CsCl-type ruthenium monoaluminide, (110)-oriented surface, 10.5 Å slab | r²SCAN | density of states N(E) averaged over approximately E_F ± 0.2 eV 0.873 states/eV per atom
Be (space group P63/mmc) | GGA-PBEsol | density of states N(E) averaged over approximately E_F ± 0.2 eV 0.068 states/eV per atom
TiNiSi2 (space group Pmmn), (001)-oriented surface, 4.8 Å slab | r²SCAN | density of states N(E) averaged over approximately E_F ± 0.2 eV 0.485 states/eV per atom
MoCrSi2 (space group P21), (001)-oriented surface, 4.7 Å slab | GGA-PBEsol (remark: doubtful: the average over energy may be far from the value at the Fermi level itself, and can even change the other way) | density of states N(E) averaged over approximately E_F ± 0.2 eV 0.853 states/eV per atom
WC-type niobium mononitride, (11-20)-oriented surface, 8.8 Å slab | GGA-PBE | density of states N(E) averaged over approximately E_F ± 0.2 eV 0.539 states/eV per atom
PdSn4 (space group Ccce), (110) surface, 8.6 Å film | LDA (remark: doubtful) | density of states N(E) averaged over approximately E_F ± 0.2 eV 0.438 states/eV per atom
Fe2CoPd (space group P4/mmm), (110) surface, 3.9 Å film | GGA-PBE | density of states N(E) averaged over approximately E_F ± 0.2 eV 0.913 states/eV per atom | spin polarization near the Fermi level -61.82 % | largest single-site spin moment (m_max) 2.944 μB
rock-salt TiN (space group Fm-3m), (001) surface, 16.8 Å film | LDA | density of states N(E) averaged over approximately E_F ± 0.2 eV 0.405 states/eV per atom
WGeSi, (110) film, film thickness ~9 Å | rSCAN | density of states N(E) averaged over approximately E_F ± 0.2 eV 0.547 states/eV per atom
HfZrCN (space group P4/mmm), (110)-oriented surface, 4.6 Å slab | GGA-PBE | density of states N(E) averaged over approximately E_F ± 0.2 eV 0.309 states/eV per atom
Ag3Sn, (100) film, film thickness ~7 Å | GGA-PBEsol (remark: doubtful) | density of states N(E) averaged over approximately E_F ± 0.2 eV 0.306 states/eV per atom
NiFe (space group Pmma) | GGA-PBEsol | density of states N(E) averaged over approximately E_F ± 0.2 eV 0.864 states/eV per atom | average electron speed at the Fermi level 3.032 10⁵ m/s | spin polarization near the Fermi level -52.74 % | largest single-site spin moment (m_max) 2.520 μB; vs observed: NiFe (alloy, Fm-3m): ordered moment = 2.6 μB (for Fe, neutron diffuse scattering)
NiCoO2 (space group R-3m) | GGA-PBEsol (remark: doubtful) | density of states N(E) averaged over approximately E_F ± 0.2 eV 0.444 states/eV per atom
Al2Cu, (101) film, ~10 Å thick, outermost Cu replaced by Ir | GGA-PBEsol (remark: doubtful) | density of states N(E) averaged over approximately E_F ± 0.2 eV 0.363 states/eV per atom
CsCl-type LiHg (space group Pm-3m) | r²SCAN | density of states N(E) averaged over approximately E_F ± 0.2 eV 0.291 states/eV per atom | average electron speed at the Fermi level 12.51 10⁵ m/s
Ti5Nb (space group Cm), (010)-oriented surface, 8.5 Å slab | optB88-vdW | density of states N(E) averaged over approximately E_F ± 0.2 eV 1.473 states/eV per atom
diiridium phosphide, (111) film, ~10 Å thick, outermost Ir replaced by Co | GGA-PBE | density of states N(E) averaged over approximately E_F ± 0.2 eV 0.900 states/eV per atom | spin polarization near the Fermi level -63.75 % | largest single-site spin moment (m_max) 1.077 μB
TiNbSi4 (space group F222), (110) surface, 8.3 Å film | GGA-PBEsol | density of states N(E) averaged over approximately E_F ± 0.2 eV 0.474 states/eV per atom
nickel monoaluminide (space group R-3m), (11-20)-oriented surface, 8.2 Å slab | GGA-PBE | density of states N(E) averaged over approximately E_F ± 0.2 eV 0.590 states/eV per atom
InGaNSb (space group P3m1) | GGA-PBE | density of states N(E) averaged over approximately E_F ± 0.2 eV 0.202 states/eV per atom
ordered FeSe0.5Te0.5 (space group P-6m2), (11-20)-oriented surface, 7.8 Å slab | GGA-PBEsol | density of states N(E) averaged over approximately E_F ± 0.2 eV 1.135 states/eV per atom | spin polarization near the Fermi level -31.72 % | largest single-site spin moment (m_max) 1.580 μB
MnCoB4 (space group Pmm2) | r²SCAN | density of states N(E) averaged over approximately E_F ± 0.2 eV 0.245 states/eV per atom
dizirconium silicide (space group I4/mcm), (100)-oriented surface, 6.6 Å slab | GGA-PBEsol | density of states N(E) averaged over approximately E_F ± 0.2 eV 0.876 states/eV per atom
rock-salt LuSe (space group Fm-3m), (110) surface, 9.8 Å film | GGA-PBE | density of states N(E) averaged over approximately E_F ± 0.2 eV 0.707 states/eV per atom
TiPtSi2 (space group Pmn21), (100)-oriented surface, 6.0 Å slab | GGA-PBE | density of states N(E) averaged over approximately E_F ± 0.2 eV 0.613 states/eV per atom
C54 titanium disilicide (space group Fddd), (100)-oriented surface, 8.4 Å slab | RPBE | density of states N(E) averaged over approximately E_F ± 0.2 eV 0.637 states/eV per atom
AuPdSn2 (space group P-3m1), (11-20)-oriented surface, 6.3 Å slab | r2SCAN+SOC | density of states N(E) averaged over approximately E_F ± 0.2 eV 0.470 states/eV per atom
manganese monophosphide (space group Pnma), (100)-oriented surface, 10.4 Å slab | GGA-PBE (remark: doubtful) | density of states N(E) averaged over approximately E_F ± 0.2 eV 0.938 states/eV per atom
Co2NiSi6 (space group Immm), (100)-oriented surface, 3.8 Å slab | GGA-PBEsol | density of states N(E) averaged over approximately E_F ± 0.2 eV 0.529 states/eV per atom
aluminium (space group Fm-3m) | GGA-PBE | density of states N(E) averaged over approximately E_F ± 0.2 eV 0.389 states/eV per atom | average electron speed at the Fermi level 14.96 10⁵ m/s
CoNiSi4 (space group P4/mmm), (101)-oriented surface, 12.4 Å slab | GGA-PBE | density of states N(E) averaged over approximately E_F ± 0.2 eV 0.273 states/eV per atom
AlCu (space group P4/mmm), (110)-oriented surface, 11.8 Å slab | GGA-PBEsol | density of states N(E) averaged over approximately E_F ± 0.2 eV 0.344 states/eV per atom